Simulation summary

1. ZnGeN2 in R-3m: DFT-PBEsol elastic constant C13 95.15 GPa, elastic constant C33 422.4 GPa, elastic constant C44 54.64 GPa, Poisson's ratio (Voigt–Reuss–Hill average) 0.297, longitudinal acoustic velocity (polycrystalline average) 6.959 km s⁻¹, transverse sound velocity vt of the polycrystalline aggregate 3.740 km s⁻¹
2. rutile GeO2 in P42/mnm, at 1.5 GPa: DFT-PBEsol elastic constant C13 172.8 GPa, elastic constant C33 542.8 GPa, elastic constant C44 143.5 GPa, Poisson's ratio (Voigt–Reuss–Hill average) 0.265, longitudinal acoustic velocity (polycrystalline average) 8.182 km s⁻¹, transverse sound velocity vt of the polycrystalline aggregate 4.628 km s⁻¹ [experiment: GeO2 (P42/mnm) at ambient pressure: C13 = 187.4 GPa (single crystal, ultrasonics), C33 = 599.4 GPa (single crystal, ultrasonics); GeO2 (rutile structure, P42/mnm) at ambient pressure: C44 = 161.5 GPa (298 K); GeO2 (rutile, P42/mnm) at ambient pressure: longitudinal speed of sound = 8.56 km/s (293 K, Hill average of single-crystal elastic constants, ultrasonic pulse), transverse speed of sound = 4.902 km/s (293 K, Hill average of single-crystal elastic constants, ultrasonic pulse); GeO2 (tetragonal, P42/mnm) at ambient pressure: Poisson's ratio = 0.26]
3. trigonal NiSn2 in P-3m1, #164: DFT-PBEsol elastic constant C13 63.22 GPa, elastic constant C33 146.3 GPa, elastic constant C44 35.25 GPa, Poisson's ratio (Voigt–Reuss–Hill average) 0.347, longitudinal acoustic velocity (polycrystalline average) 3.695 km s⁻¹, transverse sound velocity vt of the polycrystalline aggregate 1.789 km s⁻¹
4. O3-NaTiO2: DFT-PBEsol elastic constant C13 60.46 GPa, elastic constant C33 240.5 GPa, elastic constant C44 71.48 GPa, Poisson's ratio (Voigt–Reuss–Hill average) 0.232, longitudinal acoustic velocity (polycrystalline average) 7.822 km s⁻¹, transverse sound velocity vt of the polycrystalline aggregate 4.622 km s⁻¹
5. tetragonal TiNbCAs in P4/mmm, #123: DFT-PBEsol elastic constant C13 66.25 GPa, elastic constant C33 427.4 GPa, elastic constant C44 66.58 GPa, Poisson's ratio (Voigt–Reuss–Hill average) 0.264, longitudinal acoustic velocity (polycrystalline average) 7.053 km s⁻¹, transverse sound velocity vt of the polycrystalline aggregate 3.994 km s⁻¹
6. WC-type vanadium nitride in P-6m2, #187: DFT-PBE elastic constant C13 127.0 GPa, elastic constant C33 888.4 GPa, elastic constant C44 268.2 GPa, Poisson's ratio (Voigt–Reuss–Hill average) 0.192, longitudinal acoustic velocity (polycrystalline average) 10.40 km s⁻¹, transverse sound velocity vt of the polycrystalline aggregate 6.420 km s⁻¹ [experiment: VN (Fm-3m): Poisson's ratio = 0.256 (film, VRH average of measured elastic constants)]
7. trigonal ordered Mg0.5Zn0.5Se in P3m1, #156: DFT-PBEsol elastic constant C13 37.17 GPa, elastic constant C33 95.67 GPa, elastic constant C44 15.45 GPa, Poisson's ratio (Voigt–Reuss–Hill average) 0.344, longitudinal acoustic velocity (polycrystalline average) 4.362 km s⁻¹, transverse sound velocity vt of the polycrystalline aggregate 2.126 km s⁻¹
8. trigonal ordered Ga0.5Al0.5N in P3m1, #156, +2.4% equibiaxial strain in (0001): DFT-PBEsol elastic constant C13 86.28 GPa, elastic constant C33 326.3 GPa, elastic constant C44 101.8 GPa, E(ε) − E(0) 16.10 meV/atom, half-trace of the in-plane stress tensor (compression negative) 9.708 GPa, Poisson's ratio (Voigt–Reuss–Hill average) 0.233
9. trigonal ScInGaN3 in P3m1, #156: DFT-PBE elastic constant C13 91.84 GPa, elastic constant C33 379.5 GPa, elastic constant C44 92.52 GPa, Poisson's ratio (Voigt–Reuss–Hill average) 0.265, longitudinal acoustic velocity (polycrystalline average) 7.116 km s⁻¹, transverse sound velocity vt of the polycrystalline aggregate 4.025 km s⁻¹
10. rhombohedral ordered Hf0.5Ti0.5N in R3m, #160: DFT-PBEsol elastic constant C13 141.5 GPa, elastic constant C33 339.3 GPa, elastic constant C44 81.43 GPa, polarization-averaged intraband plasma energy 4.509 eV, Drude plasma frequency for light polarized in the basal plane 4.534 eV, ωp ∥ c 4.458 eV